formula  space group  case  theory  remark  result  experiment
chromium tetraboride  Immm, #71  under uniaxial strain of +1.6% in the [100] direction  MACE-MPA-0 (machine-learned potential)  without LO-TO splitting  top zone-centre optical mode 876 1/cm  -
GdLaN$_{2}$  R$\bar{3}$m, #166  -  SevenNet-l3i5 (machine-learned potential)  -  highest zone-center phonon frequency of the computed cell 471.2 1/cm  -
Y$_{2}$Rh$_{3}$Ge  R$\bar{3}$m, #166  -  r2SCAN meta-GGA  -  formation energy per atom -0.94 eV per atom  -
germanium monoselenide  P3m1, #156  -  DFT-LDA  doubtful: it relaxed to a cell whose proportions differ from the given one's by over 8%; without LO-TO splitting  top zone-centre optical mode 240 1/cm  GeSe (gamma, hexagonal layered, P63mc): highest zone-centre phonon 269 cm⁻¹ (Raman spectroscopy)
V$_{2}$W$_{3}$N$_{5}$  P$\bar{6}$m2, #187  -  PET-MAD-S 1.6 (machine-learned potential)  -  formation energy per atom -0.72 eV per atom  -
MoW$_{2}$Ru$_{3}$Ni$_{6}$  C2/m, #12  -  BLYP  doubtful: it includes the strain energy of another functional's geometry  formation energy per atom 0.01 eV per atom  -
ScAlGe  Cmcm, #63  -  rSCAN  -  calculated VBM–CBM gap 0.00 eV  -
W$_{2}$AgCuAl$_{8}$  P312, #149  -  HSE06 hybrid DFT  -  DOS within ~0.4 eV of E$_{F}$ 0.416 states/eV per atom  -
ordered HgGeSb$_{1.5}$As$_{0.5}$  C2, #5  -  DFT-LDA  -  formation energy per atom 0.10 eV per atom  -
Cs2CaMgP2  P-4m2  -  DFT (PBEsol)  -  formation energy per atom -0.73 eV per atom  -
BaPtAl$_{2}$  R$\bar{3}$m, #166  -  DFT (PBEsol)  without LO-TO splitting  top zone-centre optical mode 354 1/cm  -
Sr$_{4}$PoS$_{3}$  Pm$\bar{3}$m, #221  -  MGGAC  -  average electron effective mass 0.40 m_0  -
monoclinic gallia  -  under uniaxial strain of -2% in the [010] direction  evGW0@r2SCAN  -  calculated direct band gap 4.872 eV  unstrained Ga2O3 (β, C2/m): smallest direct gap 4.9 eV (ARPES)
PtNiCu$_{2}$  P4/mmm, #123  -  WC  -  DOS within ~0.4 eV of E$_{F}$ 1.383 states/eV per atom  -
Co3Cu  I4/mmm  -  DFT-LDA  -  DOS within ~0.2 eV of E$_{F}$ 1.400 states/eV per atom; mean carrier speed at the Fermi energy 2.263 10⁵ m/s; spin polarization near E$_{F}$ -75.98 %; largest single-site spin moment (m$_{max}$) 1.645 μ_B  -
ordered Ga$_{0.5}$Al$_{0.5}$P$_{0.75}$Sb$_{0.25}$  C2, #5  in the Ga$_{2}$Al$_{2}$As$_{3}$Sb lattice  r2SCAN meta-GGA  -  average distance from each atom to its closest neighbor 2.472 Å; average distance from the P site to its 4 nearest neighbors 2.461 Å  -